DFT results

DD-RSH-CAM run on CaBeSiO4 (I-4) finished: theoretical smallest vertical gap relative to the band gap E_g, both from DD-RSH-CAM = 0.20 eV
r2SCAN+rVV10 run on VSbO5 (P21/m) finished: theoretical density = 5.17 g/cm3, energy relative to competing phases = 120 meV/atom, cohesive energy = 5.03 eV atom⁻¹
the Bethe-Salpeter equation (on r2SCAN's bands) run on Na3TcO2N2 (Fmm2) finished: Bethe-Salpeter binding energy E_b of the first singlet exciton = 2.437 eV, exciton singlet–triplet splitting = 564.9 meV
HSE06 run on 3R-gallium(II) selenide finished: theoretical E_g = 1.85 eV; vs measured: band gap 2.01 eV (295 K, photoluminescence peak)
r2SCAN+rVV10 run on Cs2Au (I4/mmm) finished: magnetic moment = 0.00 Bohr magnetons per atom
r2SCAN run on Hf2Ag (I4/mmm) finished: magnetic moment = 0.00 Bohr magnetons per atom
r2SCAN, of the electrons alone, at long wavelengths run on 2H-carborundum (P63mc) finished: n = 2.566, birefringence = 0.066; vs measured: refractive index 2.6686 (2H, at 500 nm); SiC (phase not stated): size of the birefringence 0.043 (single crystal, at 589 nm)
DD-r2SCANH with spin-orbit coupling run on Tl2(C3H6)(B12H12) (R3) finished: theoretical E_g = 6.05 eV
HSE06 run on Rb5BrF4 (R-3m) finished: theoretical minimum direct band gap = 4.95 eV
r2SCAN+rVV10 run on KNa4Cl5 (C2/m) finished: cell volume per atom = 23.3 Å^3/atom
r2SCAN run on RbLi2P (Pmmn) finished: magnetic moment = 0.00 Bohr magnetons per atom
HSE06 run on KYHgTe3 (Cmcm) finished: theoretical minimum direct band gap = 1.64 eV
PBEsol, quasi-harmonic to first order run on Th5Bi3Sb (P63/mcm) finished: mean linear thermal expansivity at 300 K calculated with the PBEsol functional = 10.3 10⁻⁶/K, DFT-PBEsol average linear TEC in the range 300–1000 K = 10.6 10⁻⁶/K, average Grüneisen parameter at 300 K (PBEsol) = 1.80, thermal pressure coefficient αK_T at 300 K (PBEsol) = 2.55 MPa/K
r2SCAN, of the electrons alone, at long wavelengths run on InSbSe3 (R3m) finished: n = 3.596, birefringence = 0.999
HSE06 run on Li2GeTe2 (P-3m1) finished: theoretical E_g = 1.57 eV
r2SCAN+rVV10 run on Ca4Ni5N5 (P4/m) finished: cell volume per atom = 15.8 Å^3/atom
r2SCAN, of the electrons alone, at long wavelengths run on CsCu2Cl3 (Cmcm) finished: n = 1.771, birefringence = 0.119
r2SCAN, from the optical spectrum run on HfMo2B3 (Cmcm) finished: free-carrier plasma frequency ω_p = 4.19 eV
r2SCAN+rVV10 run on In3TaSe2 (P-6m2) finished: theoretical E_g = 0.00 eV
r2SCAN run on TlBaLaF6 (P-6) finished: energy relative to competing phases = 0 meV/atom
HSE06 run on Al2Se3 (aluminium selenide) (Cc) finished: magnetic moment = 0.00 Bohr magnetons per atom
r2SCAN, from the optical spectrum run on PdCd2 (Pnma), wavelength: 747, thickness: 10 finished: free-carrier plasma frequency ω_p = 6.70 eV
r2SCAN run on NaCdBi (F-43m) finished: cell volume per atom = 28.8 Å^3/atom
r2SCAN run on Nb4CoZn (P4/mcc) finished: ω_log (r2SCAN) = 16.1 meV, clean-limit London penetration depth (r2SCAN) = 86 nm, clean-limit coherence length (r2SCAN) = 38 nm, Fermi-surface variation of the superconducting energy gap Δ calculated with r2SCAN = 47 %, λ_ep⟨(ħω)²⟩ with the r²SCAN functional = 249 meV²
r2SCAN run on K3Lu(BO3)2 (P-3m1) finished: theoretical E_g = 3.50 eV
a fit to the RPA's screening (on r2SCAN's bands) run on FrLaO2 (P63/mmc) finished: screening wavenumber = 1.34 Å⁻¹
r2SCAN, of the electrons alone, at long wavelengths run on ZnBeBr7Cl (C2/c) finished: birefringence = 0.900, n = 2.027
r2SCAN run on LiZnGe (P-6m2) finished: ΔH_f = -0.27 eV atom⁻¹
r2SCAN+U run on CuCrF6 (R-3) finished: largest atom-resolved magnetic moment = 2.18 Bohr magnetons, magnetization = 0.13 T, energy change from FM to the most stable non-FM ordering = -181 meV per magnetic atom
r2SCAN run on ScCuAu (Cmcm) finished: magnetic moment = 0.00 Bohr magnetons per atom
r2SCAN+rVV10 run on Tl3(BH4)Br2 (Imm2) finished: theoretical density = 5.98 g/cm3, energy relative to competing phases = 21 meV/atom, cohesive energy = 2.98 eV atom⁻¹
PBE run on Ti2FeNi (Fm-3m) finished: cell volume per atom = 13.3 Å^3/atom